How well do first-principles methods describe CsBeF3 (Pnma)?

Volume
- calculated, r2SCAN meta-GGA: 18.26 Å³/atom
- calculated, r²SCAN0: 18.1 Å³/atom
- calculated, DFT (PBE): 19.65 Å³/atom
- calculated, r²SCAN+rVV10: 17.49 Å³/atom
- calculated, HSE06 hybrid DFT: 19.14 Å³/atom
- calculated, HSE06+D3: 17.89 Å³/atom
- experiment: 18.54 Å³/atom (diffraction)